DFT results

| Crystal | Symmetry | System | Theory | Remark | Result | lab value |
|---|---|---|---|---|---|---|
| CoAu3Ta4 | P-3m1 | - | r2SCAN | - | crystal density 15.04 g/cm^3; mean nearest-neighbor separation 2.609 Å; lattice parameter a 3.837 Å; c 11.90 Å; mean first-shell distance at the Ta site 2.751 Å | - |
| C10H4Sb2S2 | P21/c | - | PBEsol+D3 | - | DOS within ~0.4 eV of EF 0.100 states/eV per atom | - |
| PbCdF4 | C2/m | cell parameters taken from PbCuF4 | LAK | - | reciprocal of the direction-averaged inverse hole effective mass 3.922 m₀ | - |
| In4CuO7 | C2/m | - | MACE-MPA-0 (machine-learned potential) | - | B0 103 GPa | - |
| Fe5Co2Pt | I-4m2 | - | r2SCAN | doubtful: the cells may differ in a second way, such as a distortion that only some of them made, so their differences needn't come from the stated change | magnetic moment 2.25 μB per atom | - |
| Co3PdNi2 | P3m1 | - | MACE-MPA-0 (machine-learned potential) | - | B0 197 GPa | - |
| MoRu8 | I4/mmm | - | MACE-MPA-0 (machine-learned potential) | - | volume per atom 14.2 Å³/atom | - |
| Mn2FeInN | P4/mmm | - | PBEsol | - | volume per atom 11.2 Å³/atom | - |
| YSn2 | I41/amd | - | PBEsol | - | lowest optical phonon frequency at Γ (imaginary shown as negative) 23.91 1/cm | - |
| MgC2 | P42/mnm | (001)-plane biaxial strain: -0.8% | HSE06 | - | computed minimum direct energy gap 3.989 eV; median energy of optical transitions 8.278 eV; strain energy 1.278 meV/atom; mean in-plane stress σ∥ (positive = tensile) -1.974 GPa | - |
| Ti2SiGeO8 | Pmma | - | DD-r²SCANH | - | computed band-gap energy 3.21 eV | - |
| In4Ga2AlP7 | R3m | - | SCAN+rVV10 | - | electron band mass 0.12 m₀ | - |
| AsS | P-3m1 | - | SevenNet-l3i5+D3(BJ) (machine-learned potential) | - | volume per atom 19.7 Å³/atom | AsS (P21/c): volume = 25.13 Å³/atom (293 K, diffraction) |
| orthorhombic SrCuO2 | - | sheared by +2.25% between the [001] and [100] axes | LDA | - | DOS within ~0.2 eV of EF 0.170 states/eV per atom | - |
| CaGaNO | Pca21 | - | SevenNet-l3i5 (machine-learned potential) | - | E_f -1.57 eV/atom | - |
| GaAlPAs | Pmm2 | - | GFN1-xTB (tight binding) | - | volume per atom 22.2 Å³/atom | - |
| BaRh3Zn2 | P6/mmm | (0001)-plane biaxial strain: -3.6% | vdW-DF-C09 | doubtful: the average over energy may be far from the value at the Fermi level itself, and can even change the other way | DOS within ~0.2 eV of EF 1.183 states/eV per atom | - |
| TaFe4Zn | F-43m | - | MACE-MPA-0 (machine-learned potential) | - | B0 185 GPa | - |
| AgAuSiSSe2 | P21 | - | PBEsol | doubtful: it relaxed to a cell whose proportions differ from the given one's by over 8% | volume per atom 24.7 Å³/atom | - |
| Ga2AlP3 | Cm | - | r2SCAN | doubtful | electron band mass 0.33 m₀ | - |
| CoNi2In3 | P4/mmm | - | r2SCAN | doubtful: two programs disagree under PBEsol | crystal density 9.453 g/cm^3 | - |
| Ni2CoTaO6 | R3 | - | r2SCAN | - | E_f -1.81 eV/atom | - |
| NbMo3S7Se | P3m1 | - | rVV10 | - | volume per atom 19.2 Å³/atom | - |
| Ti2Se3Te | P-6m2 | under uniaxial strain of +2.4% in the [0001] direction | rSCAN | - | DOS within ~0.4 eV of EF 0.543 states/eV per atom | - |
| Ni8Mg | I4/mmm | - | HISS | - | magnetic moment 0.74 μB per atom | - |
| Sc5Co4Sb | P4/mmm | - | BLYP+SOC | - | computed band-gap energy 0.00 eV | - |
| TaMoCo | P3m1 | - | mBEEF | - | DOS within ~0.2 eV of EF 0.817 states/eV per atom; mean magnitude of the group velocity on the Fermi surface 3.596 10⁵ m/s; electron spin polarization in an energy window around EF -15.15 %; highest spin moment of any atom 1.657 μB | - |
| V2C | P-3m1 | - | HSE06 | - | E_f -0.65 eV/atom | V2C (phase not stated): formation enthalpy = -147.5 kJ/mol, or -0.5096 eV/atom (298 K) |
| Si2H6Cl5SeTa | Cmc21 | - | HSE06+D3 | - | volume per atom 21.2 Å³/atom | - |
| Cd2Ru3O8 | C2/m | - | PBEsol | - | mean distance d_avg of the 6 nearest atoms from the Cd site 2.303 Å | - |
| Nb2In | Cmcm | - | MACE-MPA-0 (machine-learned potential) | - | volume per atom 19.4 Å³/atom | - |
| Co3Cu7 | C2/m | - | PBEsol | - | crystal density 9.298 g/cm^3; mean nearest-neighbor separation 2.451 Å; lattice parameter a 12.74 Å; b 3.534 Å; c 5.018 Å; lattice parameter β (conventional cell) 100.7 ° | - |